Calculated properties

| Crystal | Space group | System | Theory | Remark | Result | lab value |
|---|---|---|---|---|---|---|
| orthorhombic carbon dioxide | Pbcn | - | rVV10 | - | V/N 14.2 A^3/atom | CO2 (Pa-3): volume 14.82 Å³/atom (150 K, diffraction) |
| monoclinic Bi1 La1 O6 Pb2 | C2/m | - | PBEsol | - | V/N 16.2 A^3/atom | - |
| monoclinic Al3 Pt7 | C2/m | - | MACE-MPA-0 (machine-learned potential) | - | enthalpy of formation -0.79 eV/atom | - |
| tetragonal As1 B2 In2 P5 | I-4m2 | - | PET-OMat-S (machine-learned potential) | doubtful: it relaxed to a cell whose proportions differ from the given one's by over 8%; without LO-TO splitting | top zone-centre optical mode 660 1/cm | - |
| cubic Pu1 Sn3 | Pm-3m | - | HSE06 | not the ground state | bulk modulus B0 65 GPa | - |
| Ti2GaC MAX phase | - | +1.5% biaxial strain in the (11-20) plane | SevenNet-0 (machine-learned potential) | - | E(ε) − E(0) 4.748 meV/atom; average in-plane stress (tensile positive) 3.624 GPa | - |
| orthorhombic Ga1 In1 O4 Sr1 | Imma | on the lattice of BaInGaO4 | evGW0@r²SCAN | - | theoretical bandgap 3.21 eV | - |
| monoclinic Mn3 Pt7 | C2/m | -1% uniaxial strain along [010] | r²SCAN | - | magnetic moment per atom 1.35 μB per atom | - |